Computed values

gallium aluminum nitride (Ga<sub>3</sub>AlN<sub>4</sub>) (Cm, #8), [001] axis strained uniaxially by -3% by HSE06@PBE → theoretical band gap 3.69 eV; vs measured: Ga3AlN4 (alloy, P63mc): band gap = 3.95 eV (film, 106 nm, 300 K, spectroscopic ellipsometry)
cubic SrTiO3 (Pm-3m) by GW (G₀W₀@PBE) → theoretical band gap 3.20 eV; vs measured: band gap = 3.2 eV (bulk)
Mo<sub>2</sub>S<sub>3</sub>Se (Pmm2, #25) by rev-vdW-DF2 → theoretical band gap 0.81 eV; vs measured: Mo2S3Se (alloy, P63/mmc): optical gap = 1.79 eV (1 layer, photoluminescence)
zinc-blende InSb (F-43m), +3% biaxial strain in the (001) plane, other dimensions held by DFT (PBE) → theoretical band gap 0.00 eV; vs measured: unstrained InSb (cubic, F-43m): band gap = 0.18 eV (300 K)
MoTi<sub>3</sub>Si<sub>3</sub>Ge (Pmm2, #25), +2.4% (100) biaxial strain by DFT (PBEsol) → theoretical band gap 0.00 eV
indium aluminum oxide (InAlO<sub>3</sub>) (R-3c, #167) by DFT (PBE) → theoretical band gap 1.97 eV
tin oxide (SnO<sub>2</sub>) (R32, #155) by DFT (PBEsol) → theoretical band gap 1.96 eV; vs measured: SnO2 (rutile, P42/mnm): band gap = 3.5 eV
SnGeSi2O8 (Cmm2), +1.6% biaxial strain in the (100) plane by HSE06@PBE → theoretical band gap 3.99 eV
barium zirconium titanium oxide (Ba<sub>2</sub>ZrTiO<sub>6</sub>) (P4/mmm, #123), [110] axis strained uniaxially by -2% by DFT-LDA → theoretical band gap 1.84 eV; vs measured: unstrained Ba2ZrTiO6 (alloy, Pm-3m): band gap = 3.3 eV (diffuse reflectance)
lead ruthenium oxide (PbRuO<sub>3</sub>) (Pm-3m, #221), cell parameters taken from BaRuO<sub>3</sub> by hybrid DFT (HSE06) → theoretical band gap 0.00 eV
MgZn5Sb4 (P-42m), at 1.5 GPa by DFT-LDA → theoretical band gap 0.00 eV
ScB<sub>7</sub>N<sub>8</sub> (P-6m2, #187) by r2SCAN+rVV10 → theoretical band gap 0.00 eV